Computed values

r²SCAN run on Se4Tl3V in I-43m finished: ΔE_f = -0.66 eV atom⁻¹
PBE run on A15 IrNb3 finished: ΔE_f = -0.43 eV atom⁻¹
BLYP run on GeNa2Zn in F-43m finished: ΔE_f = -0.12 eV atom⁻¹
SevenNet-l3i5+D3(BJ) (machine-learned potential) run on C2HfSi in P3m1 finished: ΔE_f = -0.05 eV atom⁻¹
r²SCAN run on C2Hf2NZr in P3m1 finished: ΔE_f = -1.45 eV atom⁻¹
PBE run on Ta3Sn in Pm-3n (remark: doubtful: it includes the strain energy of another functional's geometry) finished: ΔE_f = -0.02 eV atom⁻¹
LDA run on MgPb3S4 in Pm-3m (remark: doubtful: it includes the strain energy of another functional's geometry) finished: ΔE_f = -0.74 eV atom⁻¹
PBEsol run on WHfSi in I4mm finished: ΔE_f = -0.26 eV atom⁻¹
RPBE run on AlGa2NP2 in Imm2 (remark: doubtful: it includes the strain energy of another functional's geometry) finished: ΔE_f = -0.32 eV atom⁻¹
PBEsol run on Y3ZrB8 in P6/mmm finished: ΔE_f = -0.73 eV atom⁻¹
PBEsol run on heazlewoodite (nickel subsulphide) finished: ΔE_f = -0.47 eV atom⁻¹ [lab value: formation enthalpy = -216 kJ/mol (298.15 K, high-temperature oxide-melt solution calorimetry)]
rSCAN run on C4Si3W in P3m1 finished: ΔE_f = -0.04 eV atom⁻¹
BLYP+D3(BJ) run on LiNa2Sb in P6_3mc finished: ΔE_f = -0.61 eV atom⁻¹
r²SCAN run on Sc4AsP3 in Pm-3m (remark: doubtful: it includes the strain energy of another functional's geometry) finished: ΔE_f = -1.66 eV atom⁻¹
LAK run on AgInTe2 in I-42d (remark: doubtful: it includes the strain energy of another functional's geometry) finished: ΔE_f = -0.40 eV atom⁻¹ [lab value: formation enthalpy = -115.1 kJ/mol (powder, 298 K, solid-state EMF at 420-489 K)]
PBEsol run on Nb2Si2C3 in I4/mmm finished: ΔE_f = 0.35 eV atom⁻¹
PBEsol run on Ag2AuSn in P-6m2 finished: ΔE_f = 0.05 eV atom⁻¹
LDA run on InO7ScSi2 in C2 finished: ΔE_f = -3.02 eV atom⁻¹
PBEsol run on NaTlS2 in R-3m finished: ΔE_f = -0.58 eV atom⁻¹
MACE-MPA-0 (machine-learned potential) run on GeLiZn in P6_3mc finished: ΔE_f = -0.21 eV atom⁻¹
optB88-vdW run on GaN2Y in P-4m2 finished: ΔE_f = -1.01 eV atom⁻¹
PET-OMat-S (machine-learned potential) run on AlKSi in F-43m finished: ΔE_f = 0.39 eV atom⁻¹
LDA run on C3Hf2Zr in P-3m1 finished: ΔE_f = -1.00 eV atom⁻¹
PBEsol run on GaInO2 in R-3m finished: ΔE_f = -1.54 eV atom⁻¹
PET-MAD-S 1.6 (machine-learned potential) run on Al2CNTi4 in P-3m1 finished: ΔE_f = -1.07 eV atom⁻¹
r²SCAN run on AlNiPt in I4mm (remark: doubtful: it includes the strain energy of another functional's geometry) finished: ΔE_f = -0.66 eV atom⁻¹
LDA run on AlNTi in I-4m2 (remark: doubtful: it includes the strain energy of another functional's geometry) finished: ΔE_f = -1.18 eV atom⁻¹
LDA run on AgTi2 in I4/mmm finished: ΔE_f = -0.10 eV atom⁻¹ [lab value: formation enthalpy = -6.901 kJ/mol (powder, direct synthesis calorimetry)]
r²SCAN run on VNbCN in P3m1 finished: ΔE_f = -0.85 eV atom⁻¹
PBEsol run on D022 tantalum trialuminide in I4/mmm finished: ΔE_f = -0.32 eV atom⁻¹ [lab value: formation enthalpy = -26.1 kcal/mol (298 K)]
PBEsol run on Al2PSb in P3m1 finished: ΔE_f = -0.25 eV atom⁻¹
PBE run on MoNbRhTi in F-43m finished: ΔE_f = -0.41 eV atom⁻¹